Simulation summary

rev-vdW-DF2 gives a sheet of vanadium selenide VSe2 [P-3m1] (2 monolayers) (remark: not the ground state) a WF of 5.26 eV. Experiment gives VSe2 (P-3m1) a work function of 5 eV (film, 1 layer, 300 K, synchrotron photoemission).

PBEsol gives the (11-20) facet of intermetallic PdNiIn3 [P3m1] (thickness t = 8.9 Å) a WF of 4.42 eV.

HSE06 predicts that a (10-11) film of titanium oxide Ti2O (ca. 11 Å thick, outermost titanium exchanged for nickel) (remark: doubtful: this k-mesh is coarse for a metal) has a WF of 4.28 eV.

PBE gives the (11-20) surface of CaMn2P2 [P-3m1] (7.5 Å film) a WF of 3.30 eV.

PBEsol predicts that the (010) facet of ordered TaW0.5Mo0.5N2 [Cm] (thickness t = 4.6 Å) has a WF of 3.56 eV.

r2SCAN predicts that a (001) film of yttrium antimonide YSb (ca. 9 Å thick, outermost yttrium exchanged for lutetium) has a WF of 4.00 eV.

PBE predicts that the (100) facet of intermetallic KIn4 [I4/mmm] (thickness t = 9.9 Å) has a WF of 3.48 eV.

LDA gives the (100) surface of RuCoGeSi [P21] (13.9 Å film) a WF of 4.64 eV.

PBEsol gives the (100) surface of MoAs2 [C2/m] (3.9 Å film) a WF of 4.52 eV.

PBE predicts that a (110) film of FeAl (about 8 Å thick, with Rh for the outermost Al) has a WF of 4.59 eV.

PBEsol predicts that the (100) facet of C54 TiSi2 (thickness t = 6.0 Å) has a WF of 4.02 eV. In the lab, TiSi2 (Fddd) shows a work function of 4.53 eV (photoemission in ultrahigh vacuum).

PBE predicts that the (10-11) facet of α-Zr (thickness t = 12.1 Å) has a WF of 3.86 eV. In the lab, Zr (P63/mmc) shows a work function of 4.1 eV (thermionic emission).

r2SCAN gives the (010) facet of titanium nickel germanide TiNiGe [Pnma] (thickness t = 3.8 Å) a WF of 4.42 eV.

PBEsol gives a sheet of HfSeTe [P3m1] (1 layer) a WF of 4.86 eV.

PBE gives the (100) facet of tantalum tungsten nitride TaWN2 [Imm2] (thickness t = 8.8 Å) a WF of 4.44 eV.

r2SCAN gives the (10-10) surface of LaPd2In [P63/mmc] (8.0 Å film) a WF of 3.31 eV.

PBE gives the (110) facet of intermetallic LiRuGa2 [Fm-3m] (thickness t = 10.7 Å) a WF of 4.18 eV.

PBEsol predicts that the (10-10) surface of NiZnSn2 [P-3m1] (10.8 Å film) has a WF of 4.39 eV.

r2SCAN+SOC predicts that the (0001) surface of Sn3Bi2 [P-3m1] (21.0 Å film) has a WF of 3.96 eV.

PBE predicts that the (010) surface of W5Mo [Cmmm] (9.0 Å film) has a WF of 4.79 eV.

PBE predicts that the (10-10) facet of epsilon-TiO (thickness t = 7.1 Å) has a WF of 3.56 eV. Experimentally, TiO (phase not stated) has a work function of 4.7 eV (photoemission spectroscopy).

r2SCAN predicts that the (11-20) surface of InBi [P63/mmc] (4.3 Å film) has a WF of 4.69 eV.

PBEsol predicts that the (111) facet of Au [Im-3m] (thickness t = 13.1 Å) has a WF of 5.08 eV. In experiments on Au (Fm-3m), the work function is 5.3 eV (single crystal, (111) face).

PBE predicts that the (10-10) facet of hafnium nitride HfN [P63/mmc] (thickness t = 10.8 Å) has a WF of 3.83 eV. In experiments on HfN (Fm-3m), the work function is 3.7 eV.